crystal & space group & case & method & result & lab value \\
\hline
Ba2CuO2F & R-3m & - & DFT (r2SCAN) & volumetric mass density 5.008 g/cm^3; average nearest-neighbor distance ⟨d$_{NN}$⟩ 2.238 Å; lattice constant a 4.218 Å; unit cell dimension c 25.12 Å; average nearest-neighbor distance at the 2-coordinate Cu site 1.798 Å & - \\
NaCd2GaSe4 & I-42m & - & DFT (r2SCAN) & volumetric mass density 4.730 g/cm^3; average nearest-neighbor distance ⟨d$_{NN}$⟩ 2.524 Å; lattice constant a 6.344 Å; unit cell dimension c 11.05 Å; Se–neighbour distance averaged over the 4 closest atoms 2.641 Å & - \\
orthorhombic MoNi & Pmma & - & DFT (r2SCAN) & volumetric mass density 9.971 g/cm^3; average nearest-neighbor distance ⟨d$_{NN}$⟩ 2.581 Å; lattice constant a 4.251 Å; unit-cell parameter b 2.604 Å; unit cell dimension c 4.653 Å; average nearest-neighbor distance at the 12-coordinate Ni site 2.623 Å & - \\
NbTe & P-6m2 & - & DFT (r2SCAN) & volumetric mass density 8.447 g/cm^3; average nearest-neighbor distance ⟨d$_{NN}$⟩ 2.815 Å; lattice constant a 3.684 Å; unit cell dimension c 3.688 Å; average nearest-neighbor distance at the 6-coordinate Te site 2.815 Å & - \\
CsKSe & P42/mmc & - & hybrid DFT (HSE06) & volumetric mass density 3.086 g/cm^3; average nearest-neighbor distance ⟨d$_{NN}$⟩ 3.527 Å; lattice constant a 5.763 Å; unit cell dimension c 8.132 Å; average nearest-neighbor distance at the 8-coordinate Se site 3.527 Å & - \\
rhombohedral AuSe$_2$Y & R-3m & - & DFT (r2SCAN) & volumetric mass density 6.072 g/cm^3; average nearest-neighbor distance ⟨d$_{NN}$⟩ 2.517 Å; lattice constant a 4.253 Å; unit cell dimension c 23.25 Å; average nearest-neighbor distance at the 4-coordinate Se site 2.748 Å & - \\
hexagonal Cu$_2$Li$_3$Zr$_3$ & P-62m & - & DFT (PBEsol) & volumetric mass density 4.845 g/cm^3; average nearest-neighbor distance ⟨d$_{NN}$⟩ 2.733 Å; lattice constant a 7.593 Å; unit cell dimension c 2.894 Å; average nearest-neighbor distance at the 10-coordinate Li site 3.007 Å & - \\
orthorhombic Br$_5$Ca$_2$ClCs$_2$ & Amm2 & - & DFT (r2SCAN) & volumetric mass density 3.598 g/cm^3; average nearest-neighbor distance ⟨d$_{NN}$⟩ 2.990 Å; lattice constant a 5.761 Å; unit-cell parameter b 11.01 Å; unit cell dimension c 11.36 Å; Cl–neighbour distance averaged over the 2 closest atoms 2.694 Å & - \\
cubic IrPTe & P2$_1$3 & - & DFT (r2SCAN) & volumetric mass density 10.45 g/cm^3; average nearest-neighbor distance ⟨d$_{NN}$⟩ 2.451 Å; lattice constant a 6.063 Å; average nearest-neighbor distance at the 4-coordinate P site 2.443 Å & - \\
BaLaHf2O6 & P4/mmm & - & DFT (r2SCAN) & volumetric mass density 8.481 g/cm^3; average nearest-neighbor distance ⟨d$_{NN}$⟩ 2.232 Å; lattice constant a 4.152 Å; unit cell dimension c 8.281 Å; average nearest-neighbor distance at the 6-coordinate Hf site 2.076 Å & - \\
cubic Mo$_2$NbRu & F-43m & - & DFT (r2SCAN) & volumetric mass density 10.23 g/cm^3; average nearest-neighbor distance ⟨d$_{NN}$⟩ 2.730 Å; lattice constant a 6.304 Å; average nearest-neighbor distance at the 8-coordinate Ru site 2.730 Å & - \\
CsRbIn2I6 & Cm & - & DFT (PBEsol) & volumetric mass density 3.896 g/cm^3; average nearest-neighbor distance ⟨d$_{NN}$⟩ 2.972 Å; lattice constant a 16.49 Å; unit-cell parameter b 9.626 Å; unit cell dimension c 7.102 Å; conventional unit cell angle β 113.9 deg & - \\
tetragonal AlHf$_2$Nb & P4/mmm & - & DFT (r2SCAN) & volumetric mass density 10.27 g/cm^3; average nearest-neighbor distance ⟨d$_{NN}$⟩ 2.965 Å; lattice constant a 4.413 Å; unit cell dimension c 3.960 Å; average nearest-neighbor distance at the 12-coordinate Nb site 3.017 Å & - \\
cubic F$_6$ScY & Fm-3m & - & DFT (r2SCAN) & volumetric mass density 2.794 g/cm^3; average nearest-neighbor distance ⟨d$_{NN}$⟩ 2.037 Å; lattice constant a 8.383 Å; average nearest-neighbor distance at the 6-coordinate Sc site 2.017 Å & - \\
Hg2Cd2SeTe3 & Fmm2 & - & DFT (r2SCAN) & volumetric mass density 6.681 g/cm^3; average nearest-neighbor distance ⟨d$_{NN}$⟩ 2.745 Å; lattice constant a 9.149 Å; unit-cell parameter b 9.164 Å; unit cell dimension c 12.90 Å; average nearest-neighbor distance at the 4-coordinate Hg site 2.808 Å & - \\
cubic Pd$_7$Ti & Fm-3m & ε$_{biax}$ = +1.5% in the (001) plane & DFT (r2SCAN) & volumetric mass density 10.98 g/cm^3; average nearest-neighbor distance ⟨d$_{NN}$⟩ 2.752 Å; minimum first-shell distance around Ti 2.752 Å; maximum first-shell bond length around titanium 2.801 Å; relative change in the (001) interplanar spacing -2.122 % & - \\
α-PdTi & - & - & DFT (r2SCAN) & volumetric mass density 8.297 g/cm^3; average nearest-neighbor distance ⟨d$_{NN}$⟩ 2.722 Å; lattice constant a 4.560 Å; unit-cell parameter b 2.780 Å; unit cell dimension c 4.873 Å; average nearest-neighbor distance at the 12-coordinate Pd site 2.792 Å & a = 4.55 Å (powder, X-ray diffraction, on the paper's own axes) \\
kesterite AgCuSe$_4$SnZn & - & - & DFT (r2SCAN) & volumetric mass density 5.650 g/cm^3; average nearest-neighbor distance ⟨d$_{NN}$⟩ 2.465 Å; lattice constant a 5.788 Å; unit cell dimension c 11.78 Å; average nearest-neighbor distance at the 4-coordinate Zn site 2.483 Å & - \\
rhombohedral Br$_6$In$_2$NaY & R3 & - & DFT (r2SCAN) & volumetric mass density 3.939 g/cm^3; average nearest-neighbor distance ⟨d$_{NN}$⟩ 2.909 Å; lattice constant a 7.884 Å; unit cell dimension c 19.28 Å; average nearest-neighbor distance at the 4-coordinate Br site 3.110 Å & - \\
orthorhombic hafnium zirconate & Pmmn & 2:2 superlattice & DFT (r2SCAN) & volumetric mass density 8.249 g/cm^3; average nearest-neighbor distance ⟨d$_{NN}$⟩ 2.067 Å; lattice constant a 3.589 Å; unit-cell parameter b 3.589 Å; unit cell dimension c 10.43 Å; Hf–neighbour distance averaged over the 4 closest atoms 2.063 Å & - \\
AgCuIn2S4 & I-42m & - & DFT (r2SCAN) & volumetric mass density 4.822 g/cm^3; average nearest-neighbor distance ⟨d$_{NN}$⟩ 2.379 Å; lattice constant a 5.682 Å; unit cell dimension c 11.29 Å; average nearest-neighbor distance at the 4-coordinate S site 2.459 Å & - \\
MgRh2O6 & P-31m & - & DFT (PBEsol) & volumetric mass density 5.701 g/cm^3; average nearest-neighbor distance ⟨d$_{NN}$⟩ 1.957 Å; lattice constant a 5.025 Å; unit cell dimension c 4.344 Å; average nearest-neighbor distance at the 6-coordinate Mg site 2.096 Å & - \\
hexagonal In$_3$Ir$_2$Zr$_3$ & P-62m & - & DFT (r2SCAN) & volumetric mass density 10.31 g/cm^3; average nearest-neighbor distance ⟨d$_{NN}$⟩ 2.850 Å; lattice constant a 7.498 Å; unit cell dimension c 3.317 Å; average nearest-neighbor distance at the 12-coordinate Zr site 3.065 Å & - \\
Na2O & Pnma & - & DFT (r2SCAN) & volumetric mass density 2.660 g/cm^3; average nearest-neighbor distance ⟨d$_{NN}$⟩ 2.330 Å; lattice constant a 6.017 Å; unit-cell parameter b 3.673 Å; unit cell dimension c 7.002 Å; average Na-site bond length (first coordination sphere) 2.375 Å & Na2O (fluorite, Fm-3m): density 2.39 g/cm³ (X-ray) \\